First-principles data

crystal & symmetry & method & remark & result & experiment \\
\hline
orthorhombic VIr & - & DFT (r2SCAN) & the magnetic order is undecided & largest site-resolved magnetic moment 0.28 Bohr magnetons; spontaneous magnetization 0.00 T; spin polarization ratio at the Fermi energy (absolute value) 0.00 %; energy by which FM order is favored over the best competing order -1 meV per magnetic atom & - \\
K3Mo2Br9 & P63/m & r²SCAN+U+rVV10 & - & largest site-resolved magnetic moment 2.23 Bohr magnetons; spontaneous magnetization 0.00 T; energy by which FM order is favored over the best competing order -43 meV per magnetic atom & - \\
HfTi6Sn4 & R-3m & DFT (r2SCAN) & the magnetic order is undecided & largest site-resolved magnetic moment 0.70 Bohr magnetons; spontaneous magnetization 0.00 T; spin polarization ratio at the Fermi energy (absolute value) 0.00 %; energy by which FM order is favored over the best competing order -3 meV per magnetic atom & - \\
Cu5(SeO3)4Cl2 & P21/c & r²SCAN+U & - & largest site-resolved magnetic moment 0.73 Bohr magnetons; spontaneous magnetization 0.00 T; energy by which FM order is favored over the best competing order -15 meV per magnetic atom & - \\
LiTlNiF6 & P4_2nm & r²SCAN+U & - & largest site-resolved magnetic moment 1.75 Bohr magnetons; spontaneous magnetization 0.00 T; energy by which FM order is favored over the best competing order -1 meV per magnetic atom & - \\
Co3Pd4 & R-3m & DFT-PBEsol & the magnetic order is undecided & largest site-resolved magnetic moment 1.88 Bohr magnetons; spontaneous magnetization 0.80 T; spin polarization ratio at the Fermi energy (absolute value) 38 %; energy by which FM order is favored over the best competing order 1 meV per magnetic atom & - \\
V3GaN & Cmcm & DFT (r2SCAN) & the magnetic order is undecided & largest site-resolved magnetic moment 0.51 Bohr magnetons; spontaneous magnetization 0.00 T; spin polarization ratio at the Fermi energy (absolute value) 0.00 %; energy by which FM order is favored over the best competing order -4 meV per magnetic atom & - \\
dicobalt boride (Co2B) & I4/mcm & DFT (r2SCAN) & - & largest site-resolved magnetic moment 1.43 Bohr magnetons; spin polarization ratio at the Fermi energy (absolute value) 46 %; energy by which FM order is favored over the best competing order 46 meV per magnetic atom & ordered moment = 0.76 μB (tetragonal I4/mcm, for Co, magnetization) \\